DFT results

At the r²SCAN level, Ba2MgPd3Sn4 [No. 115] shows an elastic constant (C11) of 107 GPa, an elastic constant (C12) of 31.5 GPa, an elastic constant (C13) of 55.7 GPa, an elastic constant (C33) of 88.9 GPa, an elastic constant (C44) of 27.5 GPa and an elastic constant (C66) of 21.3 GPa.
Measurements on MnP3O9 (Pccn) find a volume of 12.66 Å³/atom (diffraction). At the r2SCAN+U level, manganese(III) metaphosphate [No. 19] shows a volume of 11.8 Å³/atom.